crystal, space group, case, functional, remark, result, measured
LaSH, P-6m2, -, DFT-r2SCAN, -, C13 32.18 GPa; C33 169.7 GPa; C44 43.57 GPa; Poisson's ratio (Hill) 0.234; polycrystalline P-wave velocity 5.444 km s⁻¹; polycrystalline transverse sound velocity 3.207 km s⁻¹, -
ScPt2Sn intermetallic, Cmcm, -, DFT-HSE06, -, atomic volume 18.5 A^3/atom, ScPt2Sn (Fm-3m): volume 17.28 Å³/atom (diffraction)
Ni6AgAu, P4/mmm, spins ferromagnetic, MN15-L, -, magnetization M 0.54 μB per atom, -
Sn3Ge2SiN8, R3m, -, BEEF-vdW, -, electron band mass 0.21 m_0, -
Ag2GeSiTe4, Aem2, -, DFT-r2SCAN, doubtful, electron band mass 0.33 m_0, -
Fe3Pd3Co2 intermetallic, Pmmm, -, DFT-PBEsol, -, density of states N(E) averaged over approximately E_F ± 0.2 eV 0.866 states/eV per atom; spin polarization near the Fermi level -64.55 %; largest local spin magnetic moment μ_spin 2.984 μB; magnetocrystalline anisotropy energy (positive for an easy axis) 0.031 meV atom⁻¹; magnetocrystalline anisotropy energy density (positive for an easy axis) 0.393 MJ/m³; element-resolved orbital moment for the most magnetic element 0.060 μB, -
PrLi2In intermetallic, Fm-3m, -, DFT-PBEsol, -, Debye temperature from elastic constants 283.2 K, -
KFeO6I, P312, at 5 GPa, MS2, -, calculated E_gap 1.05 eV, -
Si, Pm-3m, +1.5% biaxial strain in the (001) plane, optB88-vdW, -, density of states N(E) averaged over approximately E_F ± 0.2 eV 0.465 states/eV per atom; mean Fermi velocity ⟨v_F⟩ 12.70 10⁵ m/s, -
ordered Al1.5Ga2.5C3, Pm, -, HSEsol, -, calculated E_gap 1.46 eV, -
delafossite copper aluminum oxide, R-3m, +2% uniaxial strain along [1-100], DFT-PBEsol, -, atomic volume 10.1 A^3/atom, unstrained CuAlO2 (R-3m): volume 10.04 Å³/atom (diffraction)
In4NAsBi2, P3m1, -, PET-OMat-S (machine-learned potential), without LO-TO splitting, highest optical phonon frequency at Γ 462 cm^-1, -